Computed values

- rhombohedral Sr4Te3 (space group R-3m, rhombohedral): r2SCAN (remark: without LO-TO splitting) ω_max(Γ) 151 cm-1
- monoclinic ZrSn2Se6 (space group C2/m, monoclinic), constrained to the ZrSn2S6 lattice: rVV10 (remark: without LO-TO splitting) ω_max(Γ) 254 cm-1
- LaCuO2 (space group Pmma): MACE-MPA-0 (machine-learned potential) (remark: without LO-TO splitting) ω_max(Γ) 590 cm-1; vs expt.: LaCuO2 (3-layer polytype, R-3m): highest zone-centre phonon 652 cm⁻¹ (powder, Raman)
- orthorhombic HfRu2TiO8 (space group Cmmm, orthorhombic): PET-OMAD-S (machine-learned potential) (remark: without LO-TO splitting) ω_max(Γ) 806 cm-1
- tetragonal Hf4SiP (space group I422, tetragonal): PBEsol (remark: without LO-TO splitting) ω_max(Γ) 370 cm-1
- wolframite-type NiMoO4, under biaxial strain of -3% in the (001) plane: MACE-MPA-0+D3(BJ) (machine-learned potential) (remark: not the ground state; without LO-TO splitting) ω_max(Γ) 848 cm-1; vs expt.: unstrained NiMoO4 (P2/c): highest zone-centre phonon 852 cm⁻¹ (polycrystal, 295 K, Raman spectroscopy)
- rhombohedral InGa6Sb7 (space group R3m, rhombohedral): PBEsol (remark: without LO-TO splitting) ω_max(Γ) 218 cm-1
- trigonal Ge3Si2C (space group P3m1, trigonal), under biaxial strain of +0.5% in the (10-10) plane: SevenNet-0 (machine-learned potential) (remark: without LO-TO splitting) ω_max(Γ) 673 cm-1
- orthorhombic HgF2 (space group Pnma, orthorhombic), uniaxial [100] strain of +2%: r2SCAN (remark: without LO-TO splitting) ω_max(Γ) 386 cm-1
- hexagonal ScRh3B2 (space group P6/mmm, hexagonal), [0001]–[1-100] shear strain: +1.5%: PBEsol (remark: without LO-TO splitting) ω_max(Γ) 658 cm-1
- tetragonal Y3LiCu2 (space group P4/mmm, tetragonal): HSE12 (remark: without LO-TO splitting) ω_max(Γ) 340 cm-1
- CdHg2Be2O5 (space group R3m): CHGNet 0.3.0 (machine-learned potential) (remark: without LO-TO splitting) ω_max(Γ) 813 cm-1